Calculated properties

r²SCAN gives cadmium mercury zinc telluride (Cd2Hg3ZnTe6) [Cm] (4 GPa) a computed VBM–CBM gap of 0.5 eV.

r²SCAN predicts that Ga2Ni4ZrHf3Sb2 [C2] (under uniaxial strain of +2.4% in the [001] direction, other dimensions fixed) has a computed VBM–CBM gap of 0.5 eV.

PBEsol+DMFT predicts that molybdenum nitride (Mo4N3) [I4/mmm] has a computed VBM–CBM gap of 0.0 eV.

TASK gives nickel platinum oxide (NiPt3O8) [P-3m1] (+0.75% biaxial strain parallel to (0001)) a computed VBM–CBM gap of 0.9 eV.

r2SCAN-L gives Au3CuSn3 intermetallic [R-3] a computed VBM–CBM gap of 0.0 eV.

LDA gives C28H16N2 [C2/c] (strained +2.4% in shear between [010] and [001]) a computed VBM–CBM gap of 1.5 eV.

HSE06@PBE gives sodium indium oxide (NaInO2) [R-3m] a computed VBM–CBM gap of 3.5 eV. In experiments on it, the band gap is 3.9 eV (rhombohedral delafossite, powder, diffuse reflectance spectroscopy).

r2SCAN0+SOC predicts that lanthanum molybdenum oxide (La2Mo4O15) [P2_1/c] (+1% biaxial strain parallel to (001)) has a computed VBM–CBM gap of 5.8 eV.